{"compound": "MoSi2-type Au2Al", "system": "+3% biaxial strain in the (110) plane", "method": "mBEEF", "remark": "doubtful", "energy relative to the unstrained cell [meV/atom]": 15.12}
{"compound": "SnSi3", "space_group": "#156", "system": "-3% uniaxial strain along [0001]", "method": "DFT-r2SCAN", "energy relative to the unstrained cell [meV/atom]": 12.24, "uniaxial stress, positive in tension [GPa]": -5.609}
{"compound": "SnPbS2", "space_group": "Pm", "method": "rev-vdW-DF2", "remark": "doubtful: it includes the strain energy of another functional's geometry", "formation energy [eV/atom]": -0.63}
{"compound": "Cs2CaI3Cl", "space_group": "Immm", "method": "r2SCAN+D3(BJ)", "formation energy [eV/atom]": -2.20}
{"compound": "HfTa4", "space_group": "#12", "method": "vdW-DF3-opt2", "volume [Å³/atom]": 18.6}
{"compound": "Sc3C2", "space_group": "#166", "method": "DFT-PBEsol", "remark": "without LO-TO splitting", "highest zone-center phonon [cm-1]": 601}
{"compound": "GaAlSb2", "space_group": "#156", "system": "+1% uniaxial strain along [0001]", "method": "PET-OMAD-S+D3(BJ) (machine-learned potential)", "volume [Å³/atom]": 28.0}
{"compound": "Y2C3N6", "space_group": "#12", "system": "-4.5% biaxial strain in the (001) plane", "method": "PET-OMAD-S (machine-learned potential)", "lowest optical phonon at the zone centre (negative if imaginary) [cm⁻¹]": 115.3}
{"compound": "CdSnAsBi", "space_group": "#24", "method": "DFT-HSE06", "formation energy [eV/atom]": -0.05}
{"compound": "CaMg2H6", "space_group": "P4/mmm", "system": "on the lattice of SrMg2H6", "method": "DFT-r2SCAN", "lowest optical phonon at the zone centre (negative if imaginary) [cm⁻¹]": 111.5}
{"compound": "ScAu4Al", "space_group": "#216", "method": "WC", "formation energy [eV/atom]": -0.23}
{"compound": "SrMg3Pd2", "space_group": "P6/mmm", "method": "PET-OMat-S (machine-learned potential)", "elastic constant C44 [GPa]": 32.41, "Poisson's ratio (Hill average)": 0.286, "longitudinal speed of sound in a polycrystal [km/s]": 4.294, "transverse speed of sound in a polycrystal [km/s]": 2.352, "elastic Debye temperature [K]": 276.8}
{"compound": "Cs3NaS", "space_group": "Pm-3m", "method": "DFT-HSE06", "volume [Å³/atom]": 64.4}
{"compound": "CdHg3Te4", "space_group": "#160", "system": "at 1 GPa", "method": "DFT-PBEsol", "volume [Å³/atom]": 33.7}
{"compound": "Au2Ga2Sn", "space_group": "#164", "method": "DFT-r2SCAN", "resistivity at 300 K [μΩ cm]": 19.2}
{"compound": "Ca2CuIn", "space_group": "#123", "method": "DFT-PBEsol", "lowest optical phonon at the zone centre (negative if imaginary) [cm⁻¹]": 86.33}
{"compound": "K2Na2SeTe", "space_group": "#99", "method": "DFT-r2SCAN", "volume [Å³/atom]": 31.8}
{"compound": "CaIr2B2", "space_group": "#70", "system": "on the lattice of SrIr2B2", "method": "DFT-PBEsol", "resistivity at 300 K [μΩ cm]": 34.9}
{"compound": "LiCa2NS", "space_group": "#123", "method": "DFT-PBEsol", "extinction coefficient at 193 nm": 1.602}
{"compound": "HfInS2", "space_group": "#166", "method": "DFT-PBEsol", "resistivity times mean free path, ρλ (mean over directions) [10⁻¹⁶ Ω m²]": 17.36, "resistivity times mean free path, ρλ (in the basal plane) [10⁻¹⁶ Ω m²]": 12.89, "resistivity times mean free path, ρλ (along c) [10⁻¹⁶ Ω m²]": 56.69, "Poisson's ratio (Hill average)": 0.338}
{"compound": "TaW5Nb2", "space_group": "#139", "method": "r2SCAN+SOC", "density of states within about 0.2 eV of the Fermi level [states/eV per atom]": 0.444}
{"compound": "TaRuNiZn", "space_group": "#216", "method": "DFT (LDA)", "density of states within about 0.2 eV of the Fermi level [states/eV per atom]": 0.725, "mean Fermi velocity [10⁵ m/s]": 3.451}
{"compound": "SrYAl4", "space_group": "F-43m", "method": "DFT-HSE06", "bulk modulus [GPa]": 65}
{"compound": "HfZrCuZn", "space_group": "#99", "method": "PET-OMat-S (machine-learned potential)", "volume [Å³/atom]": 17.8}
{"compound": "Ag5AuIn2", "space_group": "I4/mmm", "method": "WC", "density of states within about 0.2 eV of the Fermi level [states/eV per atom]": 0.306}
{"compound": "germanium carbide", "space_group": "#187", "system": "-1% biaxial strain in the (0001) plane", "method": "DFT-r2SCAN", "strain normal to the (0001) plane [%]": 0.167}
{"compound": "Hf3S3Se2Te", "space_group": "P3m1", "method": "PET-MAD-S 1.6 (machine-learned potential)", "remark": "doubtful: it includes the strain energy of another functional's geometry", "formation energy [eV/atom]": -1.59}
{"compound": "L12 Ni3Sn", "space_group": "#221", "measured": "Ni3Sn (MgCd3 type, P63/mmc): formation enthalpy -24.6 kcal/mol (298 K)", "method": "AM05", "formation energy [eV/atom]": -0.25}
{"compound": "GeSi3", "space_group": "#12", "method": "DFT-HSE06", "density [g/cm³]": 3.141, "mean distance to the nearest neighbour [Å]": 2.363, "lattice constant a [Å]": 12.88, "lattice constant b [Å]": 3.888, "lattice constant c [Å]": 6.726, "β of the conventional cell [°]": 100.0}
{"compound": "WC-type niobium nitride", "system": "at 7.5 GPa", "measured": "NbN (P-6m2) at ambient pressure: volume 10.44 Å³/atom (diffraction)", "method": "DFT-r2SCAN", "volume [Å³/atom]": 10.6}
{"compound": "BiN2F5", "space_group": "#71", "method": "r2SCAN+D3(BJ)", "remark": "doubtful: the differences between the cells may be largely numerical noise or rounding; without LO-TO splitting", "highest zone-center phonon [cm-1]": 2420}
{"compound": "NaTlTeSe4", "space_group": "#8", "method": "DFT-PBEsol", "lowest optical phonon at the zone centre (negative if imaginary) [cm⁻¹]": 38.18}